DFT results

Within GGA-PBE, AlBNP in P3m1 (-0.5% uniaxial strain along [11-20]) (remark: doubtful) is found to have a mean electron effective mass of 0.27 electron masses. Pb2STe in R-3m was studied in GGA-PBEsol, where its mean electron effective mass equals 0.12 electron masses. Within GGA-PBEsol, zinc-blende boron phosphide in F-43m (+1.5% biaxial strain in the (110) plane) is found to have a mean electron effective mass of 0.31 electron masses. Experimentally, unstrained BP (zincblende, F-43m) has an electron mass of 0.67 m_e (300 K). zinc(II) oxide (ZnO) (at 6 GPa) was studied in PBE+D3(BJ), where its mean electron effective mass equals 0.16 electron masses. Measurements on ZnO (P63mc) at ambient pressure find an electron mass of 0.3 m_e. Within r²SCAN, PTO (PbTiO3) in P4mm (at 8 GPa) (remark: doubtful) is found to have a mean electron effective mass of 0.74 electron masses. BaSr3F8 in Pm-3m was studied in GLLB-SC, where its mean electron effective mass equals 0.56 electron masses. Cd3ZnS4 in P-4m2 was studied in r2SCAN+D3(BJ), where its mean electron effective mass equals 0.17 electron masses. c-boron arsenide (+1.5% uniaxial strain along [111]) was studied in LDA, where its mean electron effective mass equals 0.30 electron masses.